## ZnMn2O4 (space group I41/amd)
rev-vdW-DF2 results
lattice parameter a: 5.712 angstrom
cell length c: 9.285 angstrom
measured: a = 8.077 Å (tetragonally distorted spinel)

## alpha-Cd3P2 (space group P42/nmc)
B3LYP results
mean atomic volume: 25.4 Å³/atom
measured: Cd3P2 (Pn-3m): volume = 22.25 Å³/atom (diffraction)

## rock salt YN, structure from r2SCAN relaxation
B3LYP results
theoretical smallest direct band-gap energy Eg,dir: 2.02 eV
measured: smallest direct gap = 1.45 eV (powder, optical absorption edge)

## BaTm2ZnO5 (space group Pnma)
DFT (PBEsol) results
remark: of the electrons alone, at long wavelengths
index of refraction (n): 2.14
optical birefringence: 0.0207